* Ga₂AlAs₃ [Cm, No. 8], neutral gallium vacancy (V_Ga) (site 1 of 2), -1.6% biaxial strain in the (101̄0) plane (cubic {211}), 24-atom supercell: DFT (PBE) theoretical widest gap near the Fermi level 0.524 eV, theoretical gap between filled and empty levels 0.000 eV
* B₅N₂P₂As [Cm, No. 8]: HSE06@PBE theoretical widest gap near the Fermi level 0.924 eV, theoretical gap between filled and empty levels 0.924 eV
* MgZrTiO₅ [Amm2, No. 38], oxygen-site nitrogen (N_O) (next to 2 Mg and 2 Ti), 5% N doping: PBE0 (remark: doubtful) theoretical widest gap near the Fermi level 3.212 eV
* TaSbV₂O₁₀ [P4, No. 75]: HSE06 hybrid DFT theoretical widest gap near the Fermi level 2.975 eV, theoretical gap between filled and empty levels 2.975 eV
* HfS₂, two-dimensional crystal: DFT-LDA theoretical widest gap near the Fermi level 1.002 eV, theoretical gap between filled and empty levels 1.002 eV
* alpha-BaSnP₂O₈: PBE0 theoretical widest gap near the Fermi level 6.675 eV, theoretical gap between filled and empty levels 6.675 eV [experimental value: optical gap = 3.65 eV (UV absorption edge, UV-Vis absorption)]
* ordered Sn₀.₅Si₀.₅O₂ [Cmmm, No. 65], neutral oxygen vacancy (V_O) (next to 1 Si and 2 Sn), 24-atom supercell at +1% (001) epitaxial strain, {001} in tetragonal indexing: RPBE theoretical widest gap near the Fermi level 2.271 eV, theoretical gap between filled and empty levels 2.271 eV
* KO₃Cl phase II [R3m, No. 160]: PBE0@PBE theoretical widest gap near the Fermi level 7.512 eV, theoretical gap between filled and empty levels 7.512 eV [experimental value: KO3Cl (P21/m): band gap = 8.0 eV (reflection and photoemission yield spectra)]
* Mg₂CdZn₃O₆ [P3m1, No. 156]: mBJ theoretical widest gap near the Fermi level 2.924 eV, theoretical gap between filled and empty levels 2.924 eV
* Sr₆GaN₅ [P6₃/mcm, No. 193], nitrogen-site oxygen (O_N) (3-fold site), 1/10 substitution: r2SCAN meta-GGA theoretical widest gap near the Fermi level 0.733 eV, theoretical gap between filled and empty levels 0.000 eV
* ScSnSbTe₄ [R3m, No. 160], tellurium-site iodine (I_Te) (next to 3 Sc and 3 Sn), 1/16 substitution: rev-vdW-DF2 theoretical widest gap near the Fermi level 0.364 eV, theoretical gap between filled and empty levels 0.000 eV
* Na4SnO4 [P-1], neutral O vacancy (site 3 of 4), 36-atom cell: RPBE theoretical widest gap near the Fermi level 1.566 eV, theoretical gap between filled and empty levels 1.566 eV
* 1T-HfSe₂ [P3̄m1, No. 164]: DFT (PBE) theoretical widest gap near the Fermi level 0.342 eV, theoretical gap between filled and empty levels 0.342 eV [experimental value: band gap = 1.1 eV]
* 3C-SiC [F4̄3m, No. 216]: vdW-DF-C09 theoretical widest gap near the Fermi level 1.300 eV, theoretical gap between filled and empty levels 1.300 eV [experimental value: band gap = 2.23 eV (3C, 300 K)]
* CdZnNbVO₇ [P1, No. 1], cadmium-site aluminum (Al_Cd), 1/4 substitution: r2SCAN meta-GGA theoretical widest gap near the Fermi level 2.307 eV, theoretical gap between filled and empty levels 0.580 eV
* BaSrTi₂O₆ [R3m, No. 160]: PBE0 theoretical widest gap near the Fermi level 4.329 eV, theoretical gap between filled and empty levels 4.329 eV [experimental value: Ba0.5Sr0.5TiO3 (alloy, Pm-3m): optical gap = 3.05 eV (film, spin-coated at 5500 rpm on Si(100), annealed 850 C, reflectance Tauc plot)]
* ordered Mg₀.₇₅Zn₀.₂₅Te [P4̄3m, No. 215], tellurium-site iodine (I_Te), 1/16 substitution: PBE0 (remark: doubtful: the k-mesh, or the interpolation on it, may be too coarse) theoretical widest gap near the Fermi level 2.337 eV
* InGaAl2O6 [R3], neutral O interstitial, 40-atom cell: HSE06@PBE theoretical widest gap near the Fermi level 4.626 eV, theoretical gap between filled and empty levels 4.626 eV
* GaAlO₃ [Cm, No. 8], neutral gallium vacancy (V_Ga) (6-fold site), supercell of 30 atoms: PBEsol0 theoretical widest gap near the Fermi level 3.332 eV, theoretical gap between filled and empty levels 1.372 eV, net spin moment of the cell 3 μB, largest spin moment on one atom 0.678 μB [experimental value: GaAlO3 (alloy, R-3c): band gap = 6.45 eV (film, XPS energy-loss onset)]
* PbTiO₃ [Cmm2, No. 35], at a (110) biaxial strain of +1%: DFT (PBE) theoretical widest gap near the Fermi level 1.943 eV, theoretical gap between filled and empty levels 1.943 eV
* InAl₅N₆ [P3m1, No. 156], neutral aluminum vacancy (V_Al) (site 2 of 5), supercell of 48 atoms: PBE0 (remark: doubtful: the moment doesn't fit the electron count, so bands are partly filled on this k-mesh) theoretical widest gap near the Fermi level 2.254 eV, theoretical gap between filled and empty levels 0.000 eV, net spin moment of the cell 2 μB, largest spin moment on one atom 0.434 μB
* Al₁₂As₉SbP₂ [Pm, No. 6]: HSE06 hybrid DFT theoretical widest gap near the Fermi level 1.967 eV, theoretical gap between filled and empty levels 1.967 eV
* W₂Mo₂S₇Se [Pm, No. 6]: optB86b-vdW theoretical widest gap near the Fermi level 0.752 eV, theoretical gap between filled and empty levels 0.752 eV
* ordered Mg₀.₇₅Zn₀.₂₅O [Pm3̄m, No. 221], oxygen-site sulfur (S_O) (next to 6 Mg), 1/16 substitution: HSEsol (remark: doubtful: the step to a band edge, which was taken from another method's bands, may not hold here) theoretical widest gap near the Fermi level 3.504 eV, theoretical gap between filled and empty levels 3.504 eV
* ordered CuCl₀.₅Br₀.₅ [P2₁3, No. 198]: DFT-LDA theoretical widest gap near the Fermi level 0.298 eV, theoretical gap between filled and empty levels 0.298 eV
* ordered Hg₀.₅Zn₀.₅S [P3m1, No. 156], neutral zinc vacancy (V_Zn) (site 2 of 3), supercell of 36 atoms: vdW-DF-C09 (remark: doubtful: the moment doesn't fit the electron count, so bands are partly filled on this k-mesh) theoretical widest gap near the Fermi level 0.392 eV, theoretical gap between filled and empty levels 0.000 eV
* Bi2Sb2Se3Te3 [Cm]: PBE+D3(BJ) theoretical widest gap near the Fermi level 0.252 eV, theoretical gap between filled and empty levels 0.252 eV
* LiH₂N [C2, No. 5], neutral lithium vacancy (V_Li) (14-fold site), supercell of 32 atoms: DFT-LDA theoretical widest gap near the Fermi level 2.661 eV, theoretical gap between filled and empty levels 0.000 eV
* In₂GaAl₂P₅ [Cm, No. 8], indium-site magnesium (Mg_In) (site 2 of 2), 1/6 substitution: r2SCAN meta-GGA theoretical widest gap near the Fermi level 1.859 eV, theoretical gap between filled and empty levels 0.000 eV
* GaAl₄P₄As [Cm, No. 8], phosphorus-site silicon (Si_P) (site 2 of 4), 1/12 substitution: RPBE theoretical widest gap near the Fermi level 1.429 eV, theoretical gap between filled and empty levels 0.000 eV
* Ta₂O₅ [Pmmn, No. 59], oxygen-site chlorine (Cl_O) (site 3 of 3), 10% Cl doping: DFT (PBE) (remark: doubtful: the moment doesn't fit the electron count, so bands are partly filled on this k-mesh) theoretical widest gap near the Fermi level 2.286 eV, theoretical gap between filled and empty levels 0.000 eV [experimental value: undoped Ta2O5 (phase not stated): band gap = 4.0 eV (approximate)]
* ordered Si₂.₅Ge₀.₅N₄ [I4̄, No. 82]: HSEsol theoretical widest gap near the Fermi level 5.187 eV, theoretical gap between filled and empty levels 5.187 eV